Calculated properties

Sr2SnTiO6 (P4/mmm) was studied in DFT (PBEsol), where its mass per unit volume equals 5.759 g/cc, its nearest-neighbor distance averaged over all atoms equals 2.130 Å, its a-axis lattice constant equals 5.622 Å, its cell parameter along the c axis equals 3.994 Å and its mean bond length at the Sr site for 12-fold coordination equals 2.816 Å. Within DFT (PBE), ScIn3Ga2Al2O12 (R3) is found to have a mass per unit volume of 5.892 g/cc, a nearest-neighbor distance averaged over all atoms of 1.971 Å, an a-axis lattice constant of 5.241 Å, a cell parameter along the c axis of 27.54 Å, a mean bond length at the In site for 6-fold coordination of 2.207 Å and a mean bond length at the Sc site for 6-fold coordination of 2.143 Å. Within r2SCAN meta-GGA, ordered Ta$_{0.5}$Nb$_{0.5}$As (Cm, no. 8) is found to have a mass per unit volume of 10.06 g/cc, a nearest-neighbor distance averaged over all atoms of 2.617 Å, an a-axis lattice constant of 12.24 Å, a length of lattice vector b of 3.446 Å, a cell parameter along the c axis of 10.37 Å and a ∠(a, c) of the conventional cell of 106.4 deg. Within DFT (PBEsol), Li$_{2}$H$_{2}$SO$_{5}$ (P2$_{1}$, no. 4) is found to have a mass per unit volume of 2.077 g/cc, a nearest-neighbor distance averaged over all atoms of 1.425 Å, an a-axis lattice constant of 5.474 Å, a length of lattice vector b of 4.782 Å, a cell parameter along the c axis of 8.161 Å and a ∠(a, c) of the conventional cell of 106.7 deg. When it is measured, the density is 2.06 g/cm³ (given as specific gravity) and a = 5.448, b = 4.834, c = 8.141 Å (single crystal, 90 K, single-crystal X-ray diffraction, on the paper's own axes). ordered Si$_{1.5}$Ge$_{1.5}$N$_{4}$ (Pm, no. 6) was studied in DFT (PBE), where its mass per unit volume equals 4.221 g/cc, its nearest-neighbor distance averaged over all atoms equals 1.772 Å, its a-axis lattice constant equals 7.872 Å, its length of lattice vector b equals 3.017 Å, its cell parameter along the c axis equals 7.901 Å and its ∠(a, c) of the conventional cell equals 119.7 deg. La$_{2}$Au$_{6}$SnSiAl$_{2}$ (C2/m, no. 12) was studied in DFT (PBE), where its mass per unit volume equals 10.91 g/cc, its nearest-neighbor distance averaged over all atoms equals 2.788 Å, its a-axis lattice constant equals 11.10 Å, its length of lattice vector b equals 9.108 Å, its cell parameter along the c axis equals 5.857 Å and its ∠(a, c) of the conventional cell equals 121.4 deg. Within DFT (PBE), In$_{6}$C$_{3}$TeS$_{2}$ (Cm, no. 8) is found to have a mass per unit volume of 5.540 g/cc, a nearest-neighbor distance averaged over all atoms of 2.324 Å, an a-axis lattice constant of 6.727 Å, a length of lattice vector b of 11.67 Å, a cell parameter along the c axis of 7.347 Å and a ∠(a, c) of the conventional cell of 107.7 deg. Within DFT (PBE), ordered InAs$_{0.5}$P$_{0.5}$ (P$\bar{4}$m2, no. 115) is found to have a mass per unit volume of 4.973 g/cc, a nearest-neighbor distance averaged over all atoms of 2.616 Å, a mean bond length at the As site for 4-fold coordination of 2.660 Å and a mean bond length at the P site for 4-fold coordination of 2.601 Å. LaBiScAlO$_{6}$ (I$\bar{4}$, no. 82) was studied in DFT (PBEsol), where its mass per unit volume equals 7.266 g/cc, its nearest-neighbor distance averaged over all atoms equals 2.025 Å, its mean bond length at the La site for 8-fold coordination equals 2.610 Å and its mean bond length at the Bi site for 8-fold coordination equals 2.589 Å. Within PBE+D3(BJ), TiWMoReS$_{8}$ (Pmm2, no. 25) is found to have a mass per unit volume of 6.157 g/cc, a nearest-neighbor distance averaged over all atoms of 2.391 Å, an a-axis lattice constant of 3.158 Å, a length of lattice vector b of 11.94 Å, a cell parameter along the c axis of 5.510 Å and a mean bond length at the W site for 6-fold coordination of 2.406 Å. Y3Se2S (Immm) was studied in DFT (PBEsol), where its mass per unit volume equals 5.703 g/cc, its nearest-neighbor distance averaged over all atoms equals 2.748 Å, its a-axis lattice constant equals 3.948 Å, its length of lattice vector b equals 5.601 Å, its cell parameter along the c axis equals 12.03 Å and its mean bond length at the S site for 6-fold coordination equals 2.727 Å. ZrGe2O6 (C222) was studied in DFT (PBE), where its mass per unit volume equals 3.082 g/cc, its nearest-neighbor distance averaged over all atoms equals 1.787 Å, its a-axis lattice constant equals 5.513 Å, its length of lattice vector b equals 10.31 Å, its cell parameter along the c axis equals 6.300 Å and its mean bond length at the Ge site for 4-fold coordination equals 1.770 Å. Sn3SiO8 (Immm) was studied in r2SCAN meta-GGA, where its mass per unit volume equals 6.435 g/cc, its nearest-neighbor distance averaged over all atoms equals 1.901 Å, its a-axis lattice constant equals 6.151 Å, its length of lattice vector b equals 6.546 Å, its cell parameter along the c axis equals 6.565 Å and its mean bond length at the Sn site for 6-fold coordination equals 2.055 Å. Cd$_{6}$TeS$_{3}$Se$_{2}$ (Cm, no. 8) was studied in r2SCAN meta-GGA, where its mass per unit volume equals 5.215 g/cc, its nearest-neighbor distance averaged over all atoms equals 2.600 Å, its a-axis lattice constant equals 15.88 Å, its length of lattice vector b equals 4.307 Å, its cell parameter along the c axis equals 10.21 Å and its ∠(a, c) of the conventional cell equals 105.4 deg. Within r2SCAN meta-GGA, Sc$_{6}$Ga$_{2}$AlInN$_{10}$ (Amm2, no. 38) is found to have a mass per unit volume of 5.223 g/cc, a nearest-neighbor distance averaged over all atoms of 2.149 Å, an a-axis lattice constant of 4.449 Å, a length of lattice vector b of 4.451 Å, a cell parameter along the c axis of 22.19 Å and a mean bond length at the Al site for 6-fold coordination of 2.179 Å. Within r2SCAN meta-GGA, Ir$_{3}$TeSe$_{5}$ (Cm, no. 8) is found to have a mass per unit volume of 9.911 g/cc, a nearest-neighbor distance averaged over all atoms of 2.499 Å, an a-axis lattice constant of 18.84 Å, a length of lattice vector b of 3.809 Å, a cell parameter along the c axis of 5.134 Å and a ∠(a, c) of the conventional cell of 91.39 deg. Within r2SCAN meta-GGA, SnSiGe$_{2}$O$_{8}$ (C2, no. 5) is found to have a mass per unit volume of 3.834 g/cc, a nearest-neighbor distance averaged over all atoms of 1.710 Å, an a-axis lattice constant of 7.058 Å, a length of lattice vector b of 7.024 Å, a cell parameter along the c axis of 7.340 Å and a ∠(a, c) of the conventional cell of 90.14 deg. Within DFT (PBE), ordered Ge$_{0.375}$Si$_{0.625}$ (Pm, no. 6) is found to have a mass per unit volume of 3.455 g/cc, a nearest-neighbor distance averaged over all atoms of 2.384 Å, an a-axis lattice constant of 5.553 Å, a length of lattice vector b of 3.939 Å, a cell parameter along the c axis of 7.874 Å and a ∠(a, c) of the conventional cell of 90.01 deg. Within DFT (PBEsol), TiNiSi (P-62m) is found to have a mass per unit volume of 5.792 g/cc, a nearest-neighbor distance averaged over all atoms of 2.376 Å, an a-axis lattice constant of 6.105 Å, a cell parameter along the c axis of 3.587 Å and a mean bond length at the Si site for 12-fold coordination of 2.631 Å. Within PBE+D3(BJ), TiSnSi2S8 (P-42m) is found to have a mass per unit volume of 3.000 g/cc, a nearest-neighbor distance averaged over all atoms of 2.232 Å, a mean bond length at the Sn site for 4-fold coordination of 2.404 Å and a mean bond length at the Ti site for 4-fold coordination of 2.258 Å. Within DFT (PBE), Ta$_{3}$NbV$_{2}$N$_{6}$ (P3, no. 143) is found to have a mass per unit volume of 10.41 g/cc, a nearest-neighbor distance averaged over all atoms of 2.035 Å, an a-axis lattice constant of 5.146 Å, a cell parameter along the c axis of 5.714 Å, a mean bond length at the Nb site for 3-fold coordination of 2.146 Å and a mean bond length at the V site for 3-fold coordination of 2.031 Å. Ta$_{4}$Fe$_{4}$Bi$_{3}$Sb (P$\bar{4}$3m, no. 215) was studied in r2SCAN meta-GGA, where its mass per unit volume equals 12.98 g/cc, its nearest-neighbor distance averaged over all atoms equals 2.592 Å, its a-axis lattice constant equals 6.009 Å, its mean bond length at the Sb site for 4-fold coordination equals 2.572 Å and its mean bond length at the Bi site for 4-fold coordination equals 2.612 Å. Within r2SCAN meta-GGA, In$_{3}$GaAlSb$_{5}$ (Pm, no. 6) is found to have a mass per unit volume of 5.330 g/cc, a nearest-neighbor distance averaged over all atoms of 2.725 Å, an a-axis lattice constant of 7.829 Å, a length of lattice vector b of 4.534 Å, a cell parameter along the c axis of 18.62 Å and a ∠(a, c) of the conventional cell of 98.05 deg. Within DFT (PBE), CsCl-type TaMo is found to have a mass per unit volume of 13.65 g/cc, a nearest-neighbor distance averaged over all atoms of 2.797 Å, a mean bond length at the Mo site for 8-fold coordination of 2.797 Å and a mean bond length at the Ta site for 8-fold coordination of 2.797 Å.